Calculated properties

scheelite yttrium orthoniobate, -1% (001) biaxial strain
functional: hybrid DFT (HSE06)
calculated band gap: 5.48 eV
observed: unstrained YNbO4 (C2/c): band gap = 4.1 eV (powder, absorption edge and luminescence excitation)

orthorhombic Bi₂GeO₅ (#36), +3% (001) biaxial strain
functional: DFT-PBEsol
calculated band gap: 2.40 eV
observed: Bi2GeO5 (orthorhombic, Cmc21): optical gap = 3.35 eV (powder, nanostructure, from absorption edge near 370 nm, nanosheet microflowers, UV-vis diffuse reflectance)

orthorhombic Ca₂LaAgSe₄ (calcium lanthanum silver selenide) (#65)
functional: HSE12s
calculated band gap: 2.59 eV

hexagonal MoCoGe (molybdenum cobalt germanide) (#186), at 6 GPa
functional: vdW-DF-C09
calculated band gap: 0.00 eV

Mn3PtPdNi7 (Pmmm), at 3 GPa
functional: DFT (LDA)
calculated band gap: 0.00 eV

Sc6RuSe2 (P-62m), at 12 GPa
functional: r²SCAN+rVV10
calculated band gap: 0.00 eV

Y4N2STe2 (C2/m), -1.6% uniaxial strain along [001]
functional: hybrid DFT (HSE06)
calculated band gap: 1.54 eV

Cr6FeCoB4 (Amm2), +1.6% biaxial strain in the (001) plane
functional: SCAN
calculated band gap: 0.00 eV

rhombohedral CaTiH₄ (calcium titanium hydride) (#166)
functional: HISS
calculated band gap: 0.00 eV

triclinic KAuSe₂O₈ (#2), keeping the KAuS₂O₈ lattice
functional: hybrid DFT (HSE06)
calculated band gap: 3.64 eV

monoclinic Ti₂Co₇ intermetallic (#12)
functional: PBEsol+DMFT
calculated band gap: 0.00 eV

Hf3Pt (Pm-3n)
functional: sX-LDA
calculated band gap: 0.00 eV

monoclinic C₂₀H₁₂As₄S₄ (#15)
functional: DFT (LDA)
calculated band gap: 1.07 eV

hexagonal plutonium(III) fluoride (#194), +0.8% uniaxial deformation along [112̄0]
functional: DFT-PBEsol
remark: doubtful: the gap is so narrow that the bands may be crossed or inverted
calculated band gap: 0.07 eV

orthorhombic ErFeC₂ (erbium iron carbide) (#38)
functional: HSE03
calculated band gap: 0.00 eV

Cs4MoS4 (P-43m), on the lattice of Rb4MoS4
functional: HSEsol
calculated band gap: 1.31 eV